| Formula | Space group | Method | Compression modulus [GPa] | expt. |
|---|---|---|---|---|
| CaPtSn | Pnma | r2SCAN meta-GGA | 89 | - |
| HgGeTe | P3m1 | r2SCAN+rVV10 | 24 | - |
| petedunnite (CaZnSi2O6) | C2/c | r2SCAN meta-GGA | 118 | bulk modulus = 109.6 GPa (single crystal, high-pressure single-crystal X-ray diffraction) |
| Zn2V4O9 | C2/c | r2SCAN+U | 99 | - |
| AgHg2GaSe4 | Cm | r2SCAN+rVV10 | 46 | - |
| Sn(PO4)F | Pnma | r2SCAN meta-GGA | 66 | - |
| Sr2LuRuO6 | P21/c | r2SCAN meta-GGA | 156 | - |
| Mn2Pd4InSb | P4/mmm | r2SCAN meta-GGA | 135 | - |
| ZrTa2N | I4/mmm | r2SCAN meta-GGA | 222 | - |
| Fe2NiB | Pnma | r2SCAN meta-GGA | 204 | - |
| LaMoO4 | P21/c | r2SCAN meta-GGA | 50 | - |
| Ni2In-type MnNiSi | - | r2SCAN meta-GGA | 149 | - |
| Ta3VO8 | Cm | r2SCAN meta-GGA | 155 | - |
| KErTe2 | R-3m | r2SCAN+rVV10 | 33 | - |
| Ag2InGaSe4 | I-4 | r2SCAN+rVV10 | 56 | - |
| MoGeAs | C2/m | r2SCAN meta-GGA | 151 | - |